CaRu2HfO6 (R32) / SevenNet-l3i5 (machine-learned potential) / minimum optical phonon frequency ω_min at the Γ point (imaginary modes negative) -228.5 cm⁻¹
ThGa2 (P6/mmm), +1.5% biaxial strain in the (0001) plane / r²SCAN / minimum optical phonon frequency ω_min at the Γ point (imaginary modes negative) 32.33 cm⁻¹
antiperovskite Ca3PbO (Pm-3m), uniaxial [110] strain of +1% / AM05 / minimum optical phonon frequency ω_min at the Γ point (imaginary modes negative) 97.98 cm⁻¹
tetragonal GeO2 / GGA-PBEsol / minimum optical phonon frequency ω_min at the Γ point (imaginary modes negative) 150.7 cm⁻¹ / ⟨ε_∞⟩ 4.403 / n_avg (long-wavelength limit, mean over directions) 2.098 [lab value: electronic permittivity = 4.4 (along c), refractive index = 2.05 (tetragonal, rutile)]
ordered Ge0.25Si0.75 (R3m), +1.5% equibiaxial strain in (0001) / GFN1-xTB (tight binding) / minimum optical phonon frequency ω_min at the Γ point (imaginary modes negative) 79.83 cm⁻¹
ordered Hg0.5Zn0.5Te (R3m), +3% biaxial (0001) strain at constant perpendicular cell length / Stillinger-Weber (force field) / minimum optical phonon frequency ω_min at the Γ point (imaginary modes negative) 45.46 cm⁻¹
fluorite-type CoSi2 (Fm-3m), +2% equibiaxial strain in (001) / SevenNet-l3i5 (machine-learned potential) / minimum optical phonon frequency ω_min at the Γ point (imaginary modes negative) 276.2 cm⁻¹
perovskite BaZrS3 (Pnma), +1% equibiaxial strain in (100) / r²SCAN / minimum optical phonon frequency ω_min at the Γ point (imaginary modes negative) 48.35 cm⁻¹